DFT results

Formula, Symmetry, System, Functional, Remark, Result, measured
InScO₃, "P6₃/mmc, No. 194", -, DFT (PBEsol), doubtful, harmonic average of the effective mass of holes over crystal directions 0.696 m0, -
Ti4VCN4, R3m, +0.5% uniaxial strain along [0001], DFT (PBE), -, average transverse strain -0.122 %, -
Bi₂WO₆, "Cmce, No. 64", -, GLLB-SC, -, calculated min. direct gap 1.591 eV, -
ZnTe, "P6₃mc, No. 186", -, PET-MAD-S 1.6 (machine-learned potential), without LO-TO splitting, highest Γ-point phonon frequency 196 cm^-1, "ZnTe (zinc blende, F-43m): highest zone-centre phonon 177 cm⁻¹ (single crystal, 300 K, off-resonance Raman)"